Simulation summary

Crystal & Symmetry & Case & experiment & Functional & Remark & Result \\
\hline
MgPd7Au4 & P-1 & - & - & r2SCAN & - & net magnetization 0.00 Bohr magnetons per atom \\
TaW & Pm-3m & - & - & r2SCAN & - & mass per unit volume 18.03 g cm⁻³; atomisation energy per atom 8.06 eV/atom; electronic density of states at the Fermi level N(E_F) 0.783 per eV per atom \\
MgZn3Se4 & P-43m & - & - & DD-r2SCANH with spin-orbit coupling & - & lowest direct band-to-band transition energy minus band gap in DD-r2SCANH 0.00 eV \\
Al6C3N2 & R-3m & - & - & a fit to the RPA's screening (on r2SCAN's bands) & - & range-separation parameter of the model dielectric function 1.35 Å⁻¹ \\
hexagonal barium titanate & P63/mmc & - & BaTiO3 (P4mm): band gap 3.3 eV (n-type) & HSE06 & - & computed band gap E_g 3.36 eV \\
HoPtGe2 & Immm & - & - & r2SCAN & - & mass per unit volume 10.99 g cm⁻³; energy relative to competing phases 10 meV/atom; electronic density of states at the Fermi level N(E_F) 0.26 per eV per atom \\
BC8 silicon & - & - & density 2.559 g/cm³ (Si-III (gamma), cubic, metastable, after pressure release) & r2SCAN & - & mass per unit volume 2.54 g cm⁻³; energy relative to competing phases 187 meV/atom; electronic density of states at the Fermi level N(E_F) 0.04 per eV per atom \\
Sr2TmTaO6 & P21/c & - & - & HSE06 & 4f levels left out & computed min. direct gap 5.55 eV \\
In2BiAs & I-42d & - & - & r2SCAN+rVV10 & - & visible light transmittance of a film 10 nm thick 34 %; plasmonic FOM (−Re ε/Im ε) at 1064 nm 0.00; reflectance at 1064 nm 42 %; reflectivity difference ΔR between polarisations at λ = 1064 nm 1 points \\
Ba2Mg3F10 (001) & C2/m & - & - & r2SCAN & - & surface energy 0.75 J/m2 \\
SrRu2Zn2B & P4/mmm & - & - & r2SCAN & - & computed band gap E_g 0.00 eV \\
MgCN2 (magnesium cyanamide) & R-3m & - & formation enthalpy -61 kcal/mol, or -0.661 eV/atom (298 K) & r2SCAN & - & formation enthalpy -0.75 eV/atom \\
Hg3ZnS4 & P-43m & - & - & r2SCAN+rVV10 & - & shear modulus of elasticity 17 GPa; Young's modulus E 47 GPa \\
CoScTe & F-43m & - & - & phonons at Γ and the response to a field (r2SCAN) & - & static permittivity entered in the AMSET transport calculation 24.3; effective polar optical phonon energy 33 meV \\
BiGaTe (001) & Pnma & - & - & r2SCAN+rVV10 & - & ionization potential 5.18 eV \\
SmCuAl & P-62m & wavelength: 555, thickness: 10 & - & PBEsol, from the optical spectrum & - & intraband plasma frequency 2.79 eV \\
Ba3NbO6 & P1 & - & - & r2SCAN & the magnetic order is undecided & largest atomic magnetic moment 0.53 Bohr magnetons; magnetization 0.07 T; energy of the lowest non-ferromagnetic order relative to the ferromagnetic state 0.0 meV per magnetic atom \\
Ba4N2Cl5 (011) & Immm & - & - & r2SCAN+rVV10 & - & ionization potential 4.34 eV \\
SrPt2As2 & P21/c & - & - & r2SCAN & - & highest Γ-point phonon frequency without LO–TO splitting 225 cm⁻¹; lowest optic-mode frequency ω_opt,min 35 cm⁻¹; vibrational frequency of strontium moving in phase with its own copies 117 cm⁻¹ \\
Mg2ZnTe3 & Cc & temperature: 300 & - & HSE06 & - & c-axis lattice thermal conductivity at 300 K from the Boltzmann transport equation with HSE06 11.13 W/(m·K) \\
Th5Sn4 & P63/mcm & - & volume 28.83 Å³/atom (diffraction) & r2SCAN+rVV10 & - & cell volume per atom 29.5 Å³/atom \\
TlNbO4 & C2/c & - & - & r2SCAN & - & cell volume per atom 12.4 Å³/atom \\
KZrF5 & P-1 & - & volume 13.64 Å³/atom (293 K, diffraction) & PBE0 & - & cell volume per atom 14.0 Å³/atom \\
AgZnGaTe3 & Cm & - & - & r2SCAN & - & κ_L along a at 300 K (BTE, r2SCAN) 2.84 W/(m·K); lattice thermal conductivity along the b axis at 300 K (BTE, r2SCAN) 3.49 W/(m·K); c-axis κ_lat at 300 K from first-principles Boltzmann transport (r²SCAN) 2.70 W/(m·K); Λ_50 at 300 K (phonon BTE, r2SCAN) 103.5 nm; directionally averaged lattice thermal conductivity κ_l at 300 K for a monoisotopic composition (Peierls–Boltzmann equation, r2SCAN) 3.07 W/(m·K); r2SCAN BTE 4ph share of heat-carrying phonon scattering at T = 300 K 23.0 % \\